Computed values

Mg₃O₄Zn in Cmmm, #65, (001) in-plane biaxial strain of -1% by rigid-ion Morse (force field) (remark: without LO-TO splitting) -> top zone-centre optical mode 718 1/cm
CIn₂S in P3m1, #156, (0001) biaxial strain, ε∥ = +2%, ε⊥ = 0 by MACE-MPA-0 (machine-learned potential) (remark: without LO-TO splitting) -> top zone-centre optical mode 430 1/cm
GaInS₃ in R3c, #161, (0001) in-plane biaxial strain of +3% by GGA-PBEsol (remark: without LO-TO splitting) -> top zone-centre optical mode 327 1/cm
antiperovskite Ca₃NSb, under uniaxial strain of -2% in the [110] direction by GGA-PBE (remark: without LO-TO splitting) -> top zone-centre optical mode 335 1/cm
Ag3IBr2 in P-3m1 by SevenNet-0 (machine-learned potential) (remark: without LO-TO splitting) -> top zone-centre optical mode 112 1/cm
BrI₂Na₃ in P4/mmm, #123 by DFT-LDA (remark: doubtful; without LO-TO splitting) -> top zone-centre optical mode 214 1/cm
BaBi₂Pd₂ in P4/mmm, #123 by r²SCAN (remark: without LO-TO splitting) -> top zone-centre optical mode 161 1/cm
rhombohedral antimony triselenide by PBE+D3(BJ) (remark: without LO-TO splitting) -> top zone-centre optical mode 207 1/cm; vs measured: Sb2Se3 (orthorhombic Pbnm, Pnma): highest zone-centre phonon 213.3 cm⁻¹ (single crystal, Raman spectroscopy)
ferroelectric lithium tantalate in R3c, #161, under uniaxial strain of +1.5% in the [112̄0] direction by GGA-PBE (remark: without LO-TO splitting) -> top zone-centre optical mode 881 1/cm
GaInSSe in R3m, #160 by PBE+D3(BJ) (remark: without LO-TO splitting) -> top zone-centre optical mode 298 1/cm
platinum diarsenide (PtAs₂) in Pnnm, #58 by GGA-PBEsol (remark: without LO-TO splitting) -> top zone-centre optical mode 284 1/cm
CdHgTe2 in P-4m2, at 4 GPa by PBE+D3 (remark: without LO-TO splitting) -> top zone-centre optical mode 173 1/cm
gallium selenide (GaSe), freestanding sheet, in-plane strain: +1.6%, biaxial by PET-MAD-S 1.6 (machine-learned potential) (remark: without LO-TO splitting) -> top zone-centre optical mode 293 1/cm
gallium telluride (GaTe), freestanding sheet, +3% in-plane uniaxial strain perpendicular to the shortest lattice vector, other dimensions fixed by PET-MAD-S 1.6+D3(BJ) (machine-learned potential) (remark: without LO-TO splitting) -> top zone-centre optical mode 288 1/cm
Sr2ZrPbO6 in P4/mmm by SevenNet-0 (machine-learned potential) (remark: without LO-TO splitting) -> top zone-centre optical mode 725 1/cm
PtZn₂ in Fm3̄m, #225 by GGA-PBE (remark: without LO-TO splitting) -> top zone-centre optical mode 159 1/cm
rhenium ditelluride (ReTe₂) in P6₃/mmc, #194 by rVV10 (remark: without LO-TO splitting) -> top zone-centre optical mode 207 1/cm
strontium disilicide (SrSi₂) in I4/mmm, #139 by optB88-vdW (remark: without LO-TO splitting) -> top zone-centre optical mode 464 1/cm
CsF₄Ga in I4̄m2, #119 by PET-MAD-S 1.6 (machine-learned potential) (remark: without LO-TO splitting) -> top zone-centre optical mode 624 1/cm
AsNb₂P₃Ta₂ in Cm, #8 by PET-MAD-S 1.6 (machine-learned potential) (remark: without LO-TO splitting) -> top zone-centre optical mode 389 1/cm
InBN2 in P3m1, on the lattice of GaBN2 by PET-OMAD-S (machine-learned potential) (remark: without LO-TO splitting) -> top zone-centre optical mode 1398 1/cm
HgMgSe₂ in P3m1, #156, -2.25% [11̄00] uniaxial strain, lateral dimensions fixed by GGA-PBEsol (remark: without LO-TO splitting) -> top zone-centre optical mode 283 1/cm
HfO₈TiZr₂ in I4̄2m, #121, (110) biaxial strain, ε∥ = -3%, ε⊥ = 0 by MACE-MPA-0 (machine-learned potential) (remark: without LO-TO splitting) -> top zone-centre optical mode 745 1/cm
Mo₂W in P3̄m1, #164 by EAM (force field) (remark: without LO-TO splitting) -> top zone-centre optical mode 254 1/cm
Ba2TiRuO6 in P4/mmm by MACE-MPA-0 (machine-learned potential) (remark: without LO-TO splitting) -> top zone-centre optical mode 609 1/cm
MoS₄W, freestanding sheet, in-plane strain: +4%, biaxial by Stillinger-Weber (force field) (remark: without LO-TO splitting) -> top zone-centre optical mode 496 1/cm
MoN₃W₂ in P3m1, #156 by PET-MAD-S 1.6 (machine-learned potential) (remark: without LO-TO splitting) -> top zone-centre optical mode 728 1/cm
Pb2NbSnO6 in P4/mmm by SevenNet-l3i5 (machine-learned potential) (remark: without LO-TO splitting) -> top zone-centre optical mode 599 1/cm
SbNbO4 in Pna21, -1% biaxial strain in the (001) plane by r²SCAN (remark: without LO-TO splitting) -> top zone-centre optical mode 901 1/cm
CdCuO2 in R3m by SevenNet-l3i5 (machine-learned potential) (remark: without LO-TO splitting) -> top zone-centre optical mode 447 1/cm
AlInO₃ in P6₃/mmc, #194, (101̄0) biaxial strain, ε∥ = +2%, ε⊥ = 0 by GGA-PBE (remark: without LO-TO splitting) -> top zone-centre optical mode 682 1/cm
GaInN₆Sc₄ in C2/m, #12 by PET-OMat-S+D3(BJ) (machine-learned potential) (remark: without LO-TO splitting) -> top zone-centre optical mode 659 1/cm